| Crystal | Space group | Case | experimental value | Theory | Result |
|---|---|---|---|---|---|
| tetragonal TaPt4 | No. 87 | - | - | r2SCAN | lattice constant a 6.300 Å; lattice constant c 3.925 Å; density 20.49 g/cm³; mean distance to the nearest neighbour 2.772 Å; shortest distance between two atoms 2.769 Å |
| tetragonal Zr3GeO8 | No. 121 | - | a = 5.005, c = 10.452 Å (diffraction) | HSE06 | lattice constant a 5.000 Å; lattice constant c 10.46 Å |
| trigonal Bi5SbS4Te5 | No. 156 | - | - | rVV10 | lattice constant a 4.297 Å; lattice constant c 29.50 Å |
| tetragonal Al2SiSe | No. 122 | Ge_Si, 1 in 8 | - | r2SCAN | lattice constant a 5.709 Å; lattice constant c 11.52 Å; mean distance from the doped site to its 4 nearest neighbours 2.427 Å; change in volume per atom 0.139 % |
| monoclinic FePSe | No. 14 | - | density 6.2 g/cm³ (arsenopyrite type, 298 K, X-ray density) | HSE06 | lattice constant a 5.651 Å; lattice constant b 5.680 Å; lattice constant c 5.721 Å; density 6.500 g/cm³; mean distance to the nearest neighbour 2.277 Å; β of the conventional cell 112.7 ° |
| triclinic ordered Sn0.5Ge0.4375Si0.0625 | No. 1 | Al_Sn (site 3 of 8), 1 in 16 | - | r2SCAN | lattice constant a 4.272 Å; lattice constant b 7.460 Å; lattice constant c 14.82 Å; mean distance from the doped site to its 4 nearest neighbours 2.536 Å; change in volume per atom -1.481 % |
| rhombohedral SrAg3Se3 | No. 148 | - | - | r2SCAN | lattice constant a 7.539 Å; lattice constant c 21.92 Å |
| orthorhombic LaCu2Sb2 | No. 67 | Bi_Sb (4-fold site), 1 in 12 | - | r2SCAN | lattice constant a 6.597 Å; lattice constant b 6.627 Å; lattice constant c 10.12 Å; mean distance from the doped site to its 4 nearest neighbours 2.745 Å; change in volume per atom 0.732 % |
| cubic PbHg3Te4 | No. 215 | Bi_Pb, 1 in 4 | - | r2SCAN | lattice constant a 6.765 Å; mean distance from the doped site to its 4 nearest neighbours 3.048 Å; change in volume per atom 0.158 % |
| triclinic MgPb2SnSe4 | No. 2 | Cl_Se (next to 1 Mg, 3 Pb and 2 Sn), 1 in 16 | - | r2SCAN | lattice constant a 4.157 Å; lattice constant b 7.479 Å; lattice constant c 7.369 Å; mean distance from the doped site to its 6 nearest neighbours 3.149 Å; change in volume per atom 0.558 % |
| stannite-type Cu2CdSnTe4 | - | Fe_Cu, 25% Fe | - | r2SCAN | lattice constant a 6.277 Å; lattice constant c 12.46 Å; mean distance from the doped site to its 4 nearest neighbours 2.622 Å; change in volume per atom 1.436 % |
| monoclinic tungsten diarsenide | No. 12 | Ta_W, 25% Ta | - | r2SCAN | lattice constant a 9.156 Å; lattice constant b 3.380 Å; lattice constant c 7.694 Å; mean distance from the doped site to its 11 nearest neighbours 2.831 Å; change in volume per atom 1.670 % |